DFT results

- NaSr2LaTe4 [No. 10]: RS-DDH+SOC calculated band-gap energy 1.7 eV
- ordered Na0.25K0.75Br [No. 65]: MACE-MPA-0 (machine-learned potential) ΔHf -1.8 eV atom⁻¹
- SrMgRh2Ge2 [No. 164]: BEEF-vdW ΔHf -0.7 eV atom⁻¹
- Sc2ZrPd2Pt [No. 71]: DFT-PBEsol atomic volume 18 Å3/atom
- Co3Al2Ge2 [Immm], -0.5% biaxial strain in the (100) plane: SOGGA calculated band-gap energy 0.0 eV
- Pb2Sn2S3Se [No. 8]: DFT (r2SCAN) ΔHf -0.5 eV atom⁻¹
- NbMo3 [No. 225]: MS0 mean density of states in a window of roughly ±0.2 eV centred on EF 0.529 states/eV per atom, ⟨vF⟩ 7.004 10⁵ m/s
- SrLa [P-6m2]: DFT (LDA) atomic volume 39 Å3/atom
- GaTaO4 [No. 216]: RPA@r2SCAN ΔHf -2.5 eV atom⁻¹
- RbMgBi [No. 129], (110) plane strained biaxially by -2.25%: DFT (r2SCAN) strain energy 5.602 meV atom⁻¹, average of the two in-plane principal stresses (tension taken as positive) -1.173 GPa
- Cd2AsBr [No. 122]: HISS bulk modulus K 34 GPa
- ScZn2In [P4/mmm]: PET-OMat-S (machine-learned potential) lowest optical-branch frequency at the BZ center (negative for an imaginary mode) 70.92 1/cm
- L12 TiRh3: BLYP mean density of states in a window of roughly ±0.2 eV centred on EF 1.015 states/eV per atom, ⟨vF⟩ 3.805 10⁵ m/s
- BaCu2GeS4 [No. 152]: DFT (r2SCAN) calculated band-gap energy 1.5 eV [observed: band gap = 2.49 eV (UV-vis diffuse reflectance)]
- LiScAuTl [No. 216]: DFT (r2SCAN) average κL at 300 K 3.534 W/(m·K), average lattice thermal conductivity of the isotopically pure crystal at 300 K 3.549 W/(m·K)
- GaAl3 [C2/m]: DFT-PBEsol calculated band-gap energy 0.0 eV
- CsCl-type CsI, pressure: 0.5 GPa: hybrid DFT (HSE06) calculated band-gap energy 4.9 eV [observed: CsI (Pm-3m) at ambient pressure: band gap = 6.2 eV]
- KPdS6Br [No. 149]: SevenNet-0 (machine-learned potential) lowest optical-branch frequency at the BZ center (negative for an imaginary mode) -148.5 1/cm
- HfZrCu [No. 123]: r2SCAN+rVV10 calculated band-gap energy 0.0 eV
- SbSe [No. 164]: DFT (LDA) (remark: without LO-TO splitting) top zone-centre optical mode 201 1/cm
- ordered Fe3Sn0.5Ge0.5 [No. 123]: PET-OMat-S (machine-learned potential) bulk modulus K 115 GPa
- CsBi2F7 [No. 65], uniaxial strain ∥ [001]: -0.75%: hybrid DFT (HSE06) calculated lowest direct bandgap 4.934 eV, strain energy 0.472 meV atom⁻¹, σ_uniaxial (tensile > 0) -1.008 GPa
- BaAu [No. 194]: DFT (r2SCAN) room-temperature resistivity 28 μΩ-cm
- Cu2Al7 [No. 162]: PET-OMat-S (machine-learned potential) atomic volume 15 Å3/atom
- HfNb2RuN4 [P3m1]: HSE12+SOC atomic volume 11 Å3/atom
- CdAl2SeTe3 [P1], on the lattice of ZnAl2SeTe3: HISS+SOC calculated lowest direct bandgap 2.802 eV
- BaLaAu2As2 [No. 164]: mBEEF (remark: doubtful: it includes the strain energy of another functional's geometry) ΔHf -1.1 eV atom⁻¹
- HgSiAsH [No. 156]: rev-vdW-DF2 me* 0.26 mₑ
- Pb3SnO6 [No. 148], pressure: 6 GPa: hybrid DFT (HSE06) calculated lowest direct bandgap 3.015 eV
- Ba2ZnF6 [No. 164], +1.5% [0001] uniaxial strain, lateral dimensions fixed: DFT-PBEsol (remark: without LO-TO splitting) top zone-centre optical mode 439 1/cm
- GaGe2P [No. 122]: DFT-PBEsol atomic volume 22 Å3/atom
- Te2P2Se [C2/m]: rVV10 highest zone-center phonon frequency of the computed cell 299.8 1/cm